Simulation summary

compound & space group & system & functional & mean atomic volume [Å^3/atom] & experiment \\
\hline
rock salt lithium fluoride & - & +0.5% axial strain in the [001] direction & DFT-PBEsol & 8.1 & unstrained LiF (Fm-3m): volume 8.17 Å³/atom (diffraction) \\
2H-SiC & P63mc & at 3 GPa & GFN1-xTB (tight binding) & 11.2 & SiC (P63mc) at ambient pressure: volume 10.34 Å³/atom (diffraction) \\
2H-zinc sulphide & - & +1% axial strain in the [0001] direction & PET-OMat-S (machine-learned potential) & 20.3 & unstrained ZnS (P63mc): volume 19.81 Å³/atom (diffraction) \\
MoGe & P-6m2 & - & DFT-PBEsol & 15.5 & - \\
Li1 Pt5 & P6/mmm & - & DFT-PBEsol & 17.2 & - \\
rock salt scandium arsenide & - & - & DFT-PBE & 20.6 & volume 20.39 Å³/atom (diffraction) \\
half-Heusler ScNiSb & F-43m & +0.5% biaxial strain in the (111) plane & PET-OMat-S (machine-learned potential) & 19.1 & - \\
fcc palladium & - & pressurized to 2 GPa & PET-OMAD-S (machine-learned potential) & 14.4 & Pd (Fm-3m) at ambient pressure: volume 14.75 Å³/atom (diffraction) \\
Al1 Cu1 & P6₃/mmc & - & vdW-DF-cx & 13.5 & Al1 Cu1 (C2/m): volume 14.03 Å³/atom (diffraction) \\
ordered W₀.₇₅Mo₀.₂₅ & P4₂/mmc & - & MACE-MPA-0 (machine-learned potential) & 16.2 & - \\
TaRuRhAl & P4mm & - & DFT-r2SCAN & 14.6 & - \\
Cu1 La1 Se2 & R-3m & - & DFT-PBEsol & 32.6 & Cu1 La1 Se2 (P21/c): volume 23.06 Å³/atom (diffraction) \\
bcc vanadium & - & - & DFT (LDA) & 12.6 & volume 13.72 Å³/atom (diffraction) \\
zinc blende aluminum arsenide & - & -0.75% biaxial strain parallel to (001) & MACE-MPA-0 (machine-learned potential) & 23.2 & unstrained AlAs (F-43m): volume 22.67 Å³/atom (diffraction) \\
Al (aluminum) & Fm-3m & - & EAM (force field) & 16.6 & volume 16.60 Å³/atom (diffraction) \\
stishovite (silicon dioxide) & - & -1% axial strain in the [100] direction & RPBE+D3 & 8.0 & unstrained SiO2 (P42/mnm): volume 7.77 Å³/atom (diffraction) \\
N3 Ti1 V1 Zr1 & I4mm & - & PET-OMAD-S (machine-learned potential) & 10.0 & - \\
Cu4I3Br & P-43m & - & PET-OMAD-S (machine-learned potential) & 25.2 & - \\
Ga2 Li1 Ru1 & Fm-3m & - & DFT-PBEsol & 13.4 & volume 14.03 Å³/atom (diffraction) \\
GaAlAs2 & P3m1 & +2.4% uniaxial strain along [0001] & GFN1-xTB (tight binding) & 23.1 & - \\
NaCl-type calcium selenide & - & pressurized to 3 GPa & optB88-vdW & 24.7 & - \\
ordered Ga₀.₅Al₀.₅P & P3m1 & - & WC & 20.3 & - \\
rock-salt TaC & Fm-3m & at 8 GPa & DFT-PBEsol & 10.7 & TaC (Fm-3m) at ambient pressure: volume 11.04 Å³/atom (diffraction) \\
FeSi-type ruthenium monosilicide & - & - & PET-OMAD-S (machine-learned potential) & 12.9 & - \\
Ag1 Al3 & P4/mmm & - & DFT (LDA) & 15.8 & - \\
InAl3As4 & P-43m & - & DFT-PBEsol & 24.1 & - \\
α-alane (AlH₃) & - & pressurized to 15 GPa & revPBE+D3(BJ) & 6.2 & AlH3 (Pnnm) at ambient pressure: volume 9.52 Å³/atom (293 K, diffraction) \\
cooperite (platinum monosulfide) & - & - & SCAN & 18.2 & volume 18.36 Å³/atom (diffraction) \\
Al2 Ga1 P3 & P3m1 & - & DFT-r2SCAN & 20.6 & - \\
As2 Ca1 Cd2 & P-3m1 & - & DFT-PBE & 24.7 & volume 23.99 Å³/atom (diffraction) \\
LiH & Fm-3m & at 10 GPa & DFT-PBE & 6.7 & LiH (Fm-3m) at ambient pressure: volume 8.16 Å³/atom (diffraction) \\
Li2PtIn & F-43m & - & DFT (LDA) & 15.0 & - \\